Calculated properties

Formula & Symmetry & Method & Result & measured \\
\hline
tetragonal CaHf$_2$O$_6$Sr & P4/mmm, #123 & HSE06@PBE & calculated band gap 5.57 eV & - \\
B1 tantalum carbide & - & DFT-PBEsol & volume 11.0 Å³/atom & volume = 11.04 Å³/atom (diffraction) \\